Computed values

crystal	space group	case	theory	remark	result	experiment
Ba2ZrTiO6	Pmm2	at 3 GPa	HSE06 hybrid DFT	-	calculated E_g^dir 4.283 eV	-
Fe3OF5	C2/m	-	r2SCAN meta-GGA	-	maximum atom-resolved spin moment 4.050 μ_B	-
alpha-LiAlO2	-	biaxial ε_∥ = +2.4%, (0001) plane	DFT (PBEsol)	-	lowest zone-center optical phonon frequency (negative if imaginary) 232.7 cm^-1; mean electronic dielectric constant ε_∞ 3.157	-
cubic Sr2HfMnO6	Fm-3m	-	PBE+U	-	a 7.965 angstrom	-
cubic NaScPd6O8	Pm-3	-	WC	doubtful: it includes the strain energy of another functional's geometry	ΔE_f -1.09 eV atom⁻¹	-
trigonal ordered Ge0.25Si0.75O2	P3	-1.5% [1-100] uniaxial strain	DFT (PBEsol)	-	directionally averaged hole effective mass (harmonic mean) 1.886 m0	-
trigonal ScLuO3	P3m1	-	SevenNet-l3i5+D3(BJ) (machine-learned potential)	-	ΔE_f -3.62 eV atom⁻¹	-
trigonal VSnSe4	P-3m1	in the TaSnSe4 lattice	r2SCAN+rVV10	-	net magnetization 0.17 μ_B/atom	-
tetragonal BaSrTi2O6	P4/mmm	+3% [001] uniaxial strain	PET-OMat-S (machine-learned potential)	-	mean atomic volume 12.9 A^3/atom	-
half-Heusler YNiBi	-	-	DFT (PBE)	-	lowest zone-center optical phonon frequency (negative if imaginary) 143.1 cm^-1	-
cubic NaBaHfBiO6	F-43m	-	revPBE	-	calculated E_g^dir 1.446 eV	-
monoclinic Th2MnN3	C2/m	-	r2SCAN meta-GGA	-	mean atomic volume 14.5 A^3/atom	-
tetragonal SrInVO4	I4mm	pressure: 5 GPa	DFT (PBEsol)	-	mean atomic volume 12.4 A^3/atom	-
Cd6S2Se3Te	P31m	-	MACE-MPA-0 (machine-learned potential)	without LO-TO splitting	maximum zone-center phonon frequency (no LO-TO splitting) 249 cm^-1	-
Hf2Sn2S7Se	Cm	+3% uniaxial strain along [001]	r2SCAN meta-GGA	-	energy relative to the unstrained structure 4.188 meV/atom; uniaxial stress σ (positive in tension) 1.895 GPa	-
trigonal ordered Ge0.25Si0.75C	P3m1	biaxial ε_∥ = -1%, (0001) plane	DFT (PBEsol)	-	mean atomic volume 10.5 A^3/atom	-
4H-ZnS	P63mc	initial structure: P63mc, variant 1	PET-MAD-S 1.6 (machine-learned potential)	-	mean atomic volume 19.6 A^3/atom	volume 19.81 Å³/atom (4-layer polytype, diffraction)
trigonal Cd5ZnS6	P3m1	-	DFT (PBEsol)	doubtful	static k value 9.6	-
monoclinic NbVO5	Cm	-	DFT (PBEsol)	-	directionally averaged hole effective mass (harmonic mean) 2.059 m0	-
orthorhombic FeCoPtNi	Pmmm	-	PET-OMat-S (machine-learned potential)	-	mean atomic volume 12.4 A^3/atom	-
tetragonal ordered ZnSe0.5Te0.5	P-4m2	biaxial ε_∥ = +1%, (100) plane	RPBE	-	mean atomic volume 27.8 A^3/atom	-
orthorhombic NiCdIn8	C222	-	revPBE	-	mean atomic volume 26.5 A^3/atom	-
orthorhombic HfZr2NbO8	Pmm2	-	PET-OMat-S (machine-learned potential)	-	Voigt–Reuss–Hill shear modulus 41.42 GPa; VRH-averaged elastic modulus E 114.8 GPa	-
fcc Ir	-	-	DFT (PBEsol)	-	mean atomic volume 14.1 A^3/atom	volume 14.15 Å³/atom (diffraction)
trigonal Sn2Ga2Te5	P-3m1	in the Ge2Ga2Te5 lattice	r2SCAN+rVV10	doubtful	N(E) within ~0.2 eV of E_F 0.408 states/eV per atom	-
monoclinic Au3PdSn4	P2/m	+1% [100] uniaxial strain	DFT (PBE)	-	N(E) within ~0.2 eV of E_F 0.339 states/eV per atom; energy relative to the unstrained structure 0.634 meV/atom; uniaxial stress σ (positive in tension) 0.927 GPa	-
orthorhombic TlAl	Cmmm	-	rev-vdW-DF2	doubtful: it includes the strain energy of another functional's geometry	ΔE_f 0.29 eV atom⁻¹	-
hexagonal Pr2O3	-	under uniaxial strain of -4.5% in the [1-100] direction, other dimensions fixed	DFT (PBE)	-	net magnetization 0.80 μ_B/atom	-
TiW5N6	P-31m	-	rev-vdW-DF2	-	N(E) within ~0.4 eV of E_F 0.440 states/eV per atom	-
trigonal PdPtSbP	P3m1	-	DFT-LDA	-	calculated band gap 0.00 eV	-
tetragonal TlLi3H8N4	I-4	-	vdW-DF-C09	-	CBM effective mass 1.26 m0	-
BaCo2AsPO8	R3	-2% biaxial strain in the (0001) plane	PET-OMat-S (machine-learned potential)	-	energy relative to the unstrained structure 6.379 meV/atom; mean in-plane stress σ_∥ (positive = tensile) -3.953 GPa	-